{"compound": "orthorhombic MnCdTe₂", "space_group": "No. 25", "method": "PBEsol+SOC", "remark": "not the ground state", "largest atomic spin magnetic moment [μ_B]": 4.310, "highest atom-resolved orbital moment mL in absolute value [μ_B]": 0.028}
{"compound": "rhombohedral VMgI₄", "space_group": "No. 166", "method": "PBE0", "largest atomic spin magnetic moment [μ_B]": 2.837}
{"compound": "CdI2-type VI₂", "system": "-1.5% uniaxial strain along [1-100]", "method": "r2SCAN+rVV10", "largest atomic spin magnetic moment [μ_B]": 2.805, "E_strained − E_unstrained [meV per atom]": 1.296, "uniaxial stress (tension positive) [GPa]": -0.851}
{"compound": "NiWF6", "space_group": "R-3", "method": "r2SCAN+SOC", "largest atomic spin magnetic moment [μ_B]": 1.687, "highest atom-resolved orbital moment mL in absolute value [μ_B]": 0.242}
{"compound": "inverse spinel Fe₃O₄", "system": "at 15 GPa", "method": "r2SCAN+rVV10", "remark": "doubtful: the run may have ended in a false, metastable or unconverged electronic or spin state", "largest atomic spin magnetic moment [μ_B]": 3.933, "observed": "Fe3O4 (Fd-3m) at ambient pressure: ordered moment = 3.82 μB (single crystal, for Fe, 298 K, A (tetrahedral) site, 1.2% Ti, room temperature uncertain)"}
{"compound": "tetragonal CuAgAsO₄", "space_group": "No. 82", "system": "+3% shear strain between [100] and [001]", "method": "HISS", "largest atomic spin magnetic moment [μ_B]": 0.823, "E_strained − E_unstrained [meV per atom]": 0.807, "tangential stress [GPa]": 0.610}
{"compound": "SrCrF6", "space_group": "R-3", "method": "r2SCAN+rVV10", "largest atomic spin magnetic moment [μ_B]": 1.720}
{"compound": "TiV3O6", "space_group": "R3", "method": "r2SCAN+rVV10", "largest atomic spin magnetic moment [μ_B]": 1.871, "V₂O₃–Ti₂O₃ mixing energy (R-3c endmembers as reference) [meV per atom]": -33.45}
{"compound": "rhombohedral Mg₂Mn₃STe₄", "space_group": "No. 160", "method": "HSE06", "remark": "not the ground state", "largest atomic spin magnetic moment [μ_B]": 4.673}
{"compound": "trigonal CuAgF₆", "space_group": "No. 149", "system": "+3.6% shear strain between [11-20] and [1-100]", "method": "r2SCAN", "largest atomic spin magnetic moment [μ_B]": 1.058, "E_strained − E_unstrained [meV per atom]": 1.376, "tangential stress [GPa]": 1.026}
{"compound": "Ca4CdCuO6", "space_group": "C2/m", "method": "WC", "remark": "doubtful: the run may have ended in a false, metastable or unconverged electronic or spin state", "largest atomic spin magnetic moment [μ_B]": 0.000}
{"compound": "orthorhombic MnSiO₃", "space_group": "No. 51", "system": "on the lattice of CuSiO3", "method": "rVV10", "largest atomic spin magnetic moment [μ_B]": 4.162}
{"compound": "tetragonal NiNa₂Br₅", "space_group": "No. 107", "method": "PBE0", "largest atomic spin magnetic moment [μ_B]": 1.078}
{"compound": "cubic CdNi₄Nd", "space_group": "No. 216", "method": "PBEsol", "largest atomic spin magnetic moment [μ_B]": 2.986}
{"compound": "Na2NiO2", "space_group": "P-3m1", "method": "PBEsol", "largest atomic spin magnetic moment [μ_B]": 1.012}
{"compound": "ilmenite TiNiO₃", "system": "+4.5% uniaxial strain along [1-100]", "method": "PBEsol", "remark": "not the ground state", "largest atomic spin magnetic moment [μ_B]": 1.508, "E_strained − E_unstrained [meV per atom]": 13.25, "uniaxial stress (tension positive) [GPa]": 9.710, "observed": "unstrained TiNiO3 (ilmenite, R-3): ordered moment = 2.25 μB (for Ni)"}
{"compound": "rhombohedral Mn₃BeO₆", "space_group": "No. 146", "method": "TPSS", "largest atomic spin magnetic moment [μ_B]": 4.234}
{"compound": "Ag2CrInO4", "space_group": "C2/m", "method": "TM", "remark": "not the ground state", "largest atomic spin magnetic moment [μ_B]": 2.789}
{"compound": "wolframite WNiO₄", "system": "+1% biaxial strain in the (001) plane", "method": "TASK", "remark": "not the ground state", "largest atomic spin magnetic moment [μ_B]": 1.718, "observed": "unstrained WNiO4 (P2/c): ordered moment = 2.25 μB (single crystal, for Ni, single-crystal neutron diffraction)"}
{"compound": "tetragonal InMn₂AgTe₄", "space_group": "No. 121", "system": "-1.5% biaxial strain in the (001) plane", "method": "r2SCAN", "largest atomic spin magnetic moment [μ_B]": 4.441, "E_strained − E_unstrained [meV per atom]": 1.832, "average in-plane stress (tensile positive) [GPa]": -0.602}
{"compound": "monoclinic NiZn₅O₆", "space_group": "No. 12", "method": "WC", "largest atomic spin magnetic moment [μ_B]": 1.536}
{"compound": "tetragonal PdCo₂FeN", "space_group": "No. 123", "method": "HSE12s", "largest atomic spin magnetic moment [μ_B]": 3.319}
{"compound": "monoclinic VS", "space_group": "No. 8", "system": "on the lattice of NbS", "method": "HSE06", "largest atomic spin magnetic moment [μ_B]": 2.116}
{"compound": "Sr2MnPbTe4", "space_group": "P2/m", "system": "on the lattice of Sr2CaPbTe4", "method": "HSE06", "largest atomic spin magnetic moment [μ_B]": 4.797}
{"compound": "MnSnF6", "space_group": "R-3", "method": "LDA", "remark": "not the ground state", "largest atomic spin magnetic moment [μ_B]": 4.829}
{"compound": "trigonal InHgMoF₆", "space_group": "No. 149", "system": "on the lattice of MoZnInF6", "method": "PBEsol", "largest atomic spin magnetic moment [μ_B]": 1.796}
{"compound": "monoclinic CoGaK₂O₄", "space_group": "No. 6", "system": "on the lattice of K2AuCoO4", "method": "LC-ωPBE", "largest atomic spin magnetic moment [μ_B]": 1.835}
{"compound": "rhombohedral RuLaBa₂O₆", "space_group": "No. 148", "system": "+1.5% biaxial strain in the (0001) plane, other dimensions held", "method": "LDA", "remark": "not the ground state", "largest atomic spin magnetic moment [μ_B]": 1.847, "observed": "unstrained RuLaBa2O6 (P-1): ordered moment = 1.96 μB (powder, for Ru, neutron diffraction)"}
{"compound": "TlCoCl3", "space_group": "P63/mmc", "method": "HSE06", "largest atomic spin magnetic moment [μ_B]": 2.706}
{"compound": "monoclinic MoI₃", "space_group": "No. 12", "method": "BEEF-vdW", "largest atomic spin magnetic moment [μ_B]": 2.425}
{"compound": "SrFe2O6", "space_group": "P-31m", "system": "on the lattice of SrRu2O6", "method": "PBEsol", "largest atomic spin magnetic moment [μ_B]": 2.306}
{"compound": "rhombohedral MoVF₆", "space_group": "No. 148", "system": "+1.5% uniaxial strain along [11-20]", "method": "r2SCAN", "largest atomic spin magnetic moment [μ_B]": 1.924, "E_strained − E_unstrained [meV per atom]": 0.304, "uniaxial stress (tension positive) [GPa]": 0.507}